DFT results

When a (100) surface slab of BiIn (approx. thickness 12 Å, As instead of the outermost Bi) is calculated with DFT-PBEsol, the computed band gap Eg is 0.00 eV.
We ran DFT-HSE06 on the (112̄0) Li₄SrCTe surface (R3m) (8.5 Å thick) (remark: doubtful: the cells may differ in a second way, such as a distortion that only some of them made, so their differences needn't come from the stated change) and found that its computed band gap Eg is 0.47 eV.
When bulk PbO (massicot, Pbcm) is measured, the band gap is 2.8 eV. When a freestanding sheet of beta-PbO (2-layer stack) is calculated with HSE06@PBE, the computed band gap Eg is 3.39 eV.
When a freestanding sheet of As₂S₃ is calculated with DFT-HSE06, the computed band gap Eg is 3.26 eV.
We ran HSE06@PBE on a freestanding sheet of MgSn₃O₄ and found that its computed band gap Eg is 3.53 eV.
As measured, SnSSe (alloy, P-3m1) has a band gap of 1.59 eV (nanostructure, diffuse reflectance). When Janus SnSSe (P3m1) is calculated with PBE0@PBE, the computed band gap Eg is 2.09 eV.
When the (101̄0) SnLi₂F₆ surface (P3̄1m) (8.7 Å thick) is calculated with DFT-HSE06, the computed band gap Eg is 7.90 eV.
When the (001) ordered Sn₀.₅Ge₀.₅ surface (Pmma) (H-terminated 18.8 Å slab) is calculated with DFT-r2SCAN, the computed band gap Eg is 0.00 eV.
We ran DFT-PBE on a freestanding sheet of ZrSSe and found that its computed band gap Eg is 0.73 eV.
When YNbO4 (C2/c) is measured, the optical gap is 4.3 eV (luminescence excitation spectrum). We ran HSE06@PBE on YNbO4 (P2/c) and found that its computed band gap Eg is 5.39 eV.
We ran DFT-HSE06 on ordered Mg₀.₇₅Zn₀.₂₅O (Pm3̄m) and found that its computed band gap Eg is 4.14 eV.
In experiments on bulk ZnGeN2 (Pna21), the band gap is 3.3 eV (approximate value). When the (010) ZnGeN₂ surface (P2₁/c) (9.6 Å thick) is calculated with HSE06@PBE, the computed band gap Eg is 2.90 eV.